Calculated properties

crystal & space group & method & formation energy [eV per atom] & experimental value \\
\hline
HfTiO4 & P2/c & PBE & -3.23 & HfTiO4 (orthorhombic alpha-PbO2 type, disordered, Pbcn): formation enthalpy = -2034 kJ/mol, or -3.513 eV/atom (powder, 298 K, oxide-melt solution calorimetry with tabulated oxide enthalpies) \\